First-principles data

| crystal | space group | case | theory | remark | result | measured |
|---|---|---|---|---|---|---|
| Cu3Au-type Pt3Zn | - | - | DFT-LDA | - | near-Fermi-level density of states (DOS, window half-width ≈ 0.2 eV) 0.827 states/eV per atom; avg. Fermi velocity vF 4.576 10⁵ m/s | - |
| CdCuPF | P-6m2, hexagonal | - | PET-MAD-S 1.6 (machine-learned potential) | - | ΔHf -0.74 eV atom⁻¹ | - |
| 1T-TaSe2 | P-3m1 | -1.5% biaxial strain in the (0001) plane | PBE+D3(BJ) | - | average volume per atom 20.5 A^3/atom | unstrained TaSe2 (P63/mmc): volume = 21.67 Å³/atom (diffraction) |
| NiZnSn2 | P-3m1, trigonal | - | PET-OMat-S (machine-learned potential) | without LO-TO splitting | top zone-centre optical mode 223 1/cm | - |
| Ga4AlP2As3 | R3m, rhombohedral | ε_biax = -0.75% in the (0001) plane | PET-OMat-S+D3(BJ) (machine-learned potential) | - | average volume per atom 21.5 A^3/atom | - |
| Fe6CoNi5 | P4/mmm, tetragonal | ε_biax = +2% in the (001) plane | DFT (PBEsol) | doubtful | ΔE vs. the undeformed cell 5.228 meV atom⁻¹ | - |
| FeNbS4 | P-6m2, hexagonal | - | PBE+D3(BJ) | - | length of lattice vector a 3.231 Å; unit-cell edge length c 11.38 Å; crystallographic density Dx 4.469 g/cm³; mean NN distance 2.369 Å | - |
| MoS2 | - | isolated sheet | DFT (PBEsol) | - | ionization energy 5.96 eV | - |
| TaNb3CN3 | R3m, rhombohedral | - | MACE-MPA-0 (machine-learned potential) | without LO-TO splitting | top zone-centre optical mode 565 1/cm | - |
| Rb3TiF6 | I4/mmm, tetragonal | - | DFT (PBEsol) | - | calculated energy band gap 0.00 eV | - |
| PbZrO3 | Amm2, orthorhombic | ε_biax = -3% in the (100) plane | DFT (PBE) | - | ΔE vs. the undeformed cell 22.86 meV atom⁻¹; average in-plane stress (tensile positive) -8.839 GPa | - |
| K2Ca2AsBi | P4mm | on the lattice of K2Ca2AsSb | GW (G0W0@PBE) | - | calculated energy band gap 1.40 eV | - |
| K2NiF4-type Rb2MgF4 | I4/mmm | - | SevenNet-0+D3(BJ) (machine-learned potential) | - | average volume per atom 16.5 A^3/atom | - |
| GaAlNP | Pmm2, orthorhombic | - | RPBE | doubtful | near-Fermi-level density of states (DOS, window half-width ≈ 0.2 eV) 0.033 states/eV per atom | - |
| InAlS3 | P63/mmc | - | SevenNet-0 (machine-learned potential) | - | ΔHf -0.74 eV atom⁻¹ | - |
| Cu2ZnSnS4 | I-4 | +1% biaxial strain in the (001) plane | PET-OMat-S (machine-learned potential) | - | ΔE vs. the undeformed cell 0.957 meV atom⁻¹; average in-plane stress (tensile positive) 0.744 GPa | - |